Q: What does DFT (PBEsol) give for Cl at the N position (ClN) (site 3 of 4) in N3Ta2Zr (P-6m2) (5.56% Cl substitution)?
A: The DOS within ~0.4 eV of EF is 0.408 states/eV per atom.

Q: What does DFT-LDA give for the (010) surface of As2STe2 (Cm) (slab thickness = 3.9 Å) (remark: doubtful: it includes the strain energy of another functional's geometry)?
A: The surface energy σ is 0.21 J/m².

Q: What does DFT (PBE) give for Ga5AlN6 (Cm)?
A: The average volume per atom is 11.7 Å3/atom.

Measurements on SiO2 (P42/mnm) find a volume of 7.77 Å³/atom (300 K, diffraction).
Task: estimate the CHGNet 0.3.0 (machine-learned potential) result for stishovite (silicon dioxide) (P4_2/mnm).
Answer: average volume per atom 8.0 Å3/atom

Q: What does DFT (PBE) give for Na at the Sr position (NaSr) in FeLaO6Sr2 (R-3) (on 1 of 6 sublattice sites)?
A: The unit cell dimension a is 5.936 angstrom, the unit-cell edge length c is 13.91 angstrom, the average of the 6 shortest interatomic distances from the doping site is 2.552 angstrom and the volumetric strain based on volume per atom is -0.685 %.

Task: estimate the HSE06 hybrid DFT result for N substituting for O (1-fold site) in Zn4SnSiO8 (F-43m) (1 in 32) (remark: doubtful).
Answer: calculated largest eigenvalue gap in the neighborhood of the Fermi level 1.521 eV and calculated E_LUMO − E_HOMO 1.521 eV

Task: estimate the DFT (PBEsol) result for Zn substituting for Ga (next to 2 Ga and 10 Pt) in Pt5Ga3 (Cmmm) (1 in 12).
Answer: substitution energy E_sub -0.06 eV

When AlN (P63mc) is measured, the band gap is 6.2 eV (wurtzite, 300 K, direct).
Q: What does HSE06 hybrid DFT give for 2H-aluminum nitride?
A: The calculated band gap is 5.34 eV.